DFT-r2SCAN predicts that La3V2N6 (space group I4/mmm) has a volume per atom of 13.8 Å^3/atom. When it is measured, the volume is 14.01 Å³/atom (diffraction).
r²SCAN+rVV10 gives Mg2Al2Se4S (space group P3m1) a volume per atom of 22.6 Å^3/atom.
r²SCAN+rVV10 gives CrIn31P32 (space group Cmm2) a volume per atom of 25.3 Å^3/atom.
DFT-r2SCAN gives La2Cu2In (space group P4/mbm) a volume per atom of 24.3 Å^3/atom. In the lab, it shows a volume of 24.39 Å³/atom (diffraction).
DFT-r2SCAN gives BaZrTeO6 (space group P-31c) a volume per atom of 16.2 Å^3/atom.
DFT-r2SCAN gives BiInO4 (space group P2/c) a volume per atom of 13.1 Å^3/atom.
r²SCAN+rVV10 predicts that Sb4As3 (space group R-3m) (no spin) has a volume per atom of 26.8 Å^3/atom.
r²SCAN+U gives Mn2GaO4 (space group Imma) a volume per atom of 11.0 Å^3/atom.